Simulation summary

r²SCAN run on Sn₅Pt₄Zr₄Mg₂ (R3m, no. 160) finished: volume = 22.4 Å³ per atom
r²SCAN+rVV10 run on NbTi₂Zr₂Sr₅N₁₀ (P4, no. 75) finished: volume = 15.6 Å³ per atom
r²SCAN run on Al₂MgS₄ (I4̄, no. 82) finished: volume = 22.1 Å³ per atom [experiment: Al2MgS4 (Pnma): volume 19.10 Å³/atom (diffraction)]
r²SCAN+rVV10 run on PdSr₃H₄O (P4/mmm, no. 123) finished: volume = 14.5 Å³ per atom
r²SCAN run on TiHfScN₃ (P3m1, no. 156) finished: volume = 10.8 Å³ per atom
r²SCAN+rVV10 run on Nb₄SiBi₂ (I4/mcm, no. 140) finished: volume = 19.8 Å³ per atom
r²SCAN run on W5Ir2B14 (Pmmn) finished: volume = 9.4 Å³ per atom
HSE run on CuRbGeS₃ (P4cc, no. 103) finished: volume = 27.0 Å³ per atom
r²SCAN run on AgCdVO4 (Pnma) finished: volume = 13.4 Å³ per atom [experiment: volume 13.29 Å³/atom (diffraction)]
r²SCAN+rVV10 run on Nb5AlSb2 (I4/mcm) finished: volume = 18.2 Å³ per atom
r²SCAN+U run on VCrMnO₆ (P4₂nm, no. 102) finished: volume = 9.6 Å³ per atom
r²SCAN+rVV10 run on Pd₂ScSb (Fm3̄m, no. 225) finished: volume = 17.5 Å³ per atom
r²SCAN run on AlBiBa₂Te₅ (Pnma, no. 62) finished: volume = 37.6 Å³ per atom
r²SCAN+D4 run on Ga₄Ge₃SiSe₄ (R3̄m, no. 166) finished: volume = 23.9 Å³ per atom
HSEsol run on AlCdGe₃Si₃AsS (R3m, no. 160) finished: volume = 21.9 Å³ per atom
r²SCAN run on Sn₁₆Pt₁₆S₁₅ (R3, no. 146) finished: volume = 19.8 Å³ per atom
vdW-DF-cx run on ThTeSe₂ (Pm, no. 6) finished: volume = 30.2 Å³ per atom
r²SCAN run on TiZr₃Pb₄O₁₂ (I4mm, no. 107) finished: volume = 14.2 Å³ per atom
r²SCAN run on PdSr₃ (Pnma, no. 62) finished: volume = 39.4 Å³ per atom
r²SCAN+rVV10 run on W₇Te₁₂S₁₄ (P3, no. 143) finished: volume = 25.3 Å³ per atom
r²SCAN+rVV10 run on Sm₂Hg₂W₃O₁₆S (P1, no. 1) finished: volume = 15.1 Å³ per atom
r²SCAN+rVV10 run on InGeS (P3m1, no. 156) finished: volume = 26.2 Å³ per atom
r²SCAN run on ScLiO₂ (I4₁/amd, no. 141) finished: volume = 10.1 Å³ per atom
r²SCAN run on Pt₄Cu₂SiB₂S₁₀ (P222₁, no. 17) finished: volume = 17.1 Å³ per atom
r²SCANh run on Ga₂BaO₄ (P3̄1m, no. 162) finished: volume = 15.4 Å³ per atom
HSE run on Nb₇Ti₄Zr₇TlRb₄O₄₂ (P1, no. 1) finished: volume = 16.6 Å³ per atom
HSE run on ZnTlCsSiTe₄ (C2/c, no. 15) finished: volume = 38.9 Å³ per atom
rev-vdW-DF2 run on Pb₂I₃Cl (Pmn2₁, no. 31) finished: volume = 35.9 Å³ per atom
r²SCAN run on AgCl (P6₃/mmc, no. 194) finished: volume = 21.5 Å³ per atom [experiment: AgCl (Fm-3m): volume 21.33 Å³/atom (diffraction)]
r²SCAN+rVV10 run on SnHfSrS₄ (Pnma, no. 62) finished: volume = 23.1 Å³ per atom
r²SCAN run on HgBe2Te3 (Imm2) finished: volume = 26.2 Å³ per atom
r²SCAN run on NaCl-type ThN finished: volume = 17.3 Å³ per atom [experiment: volume 17.07 Å³/atom (diffraction)]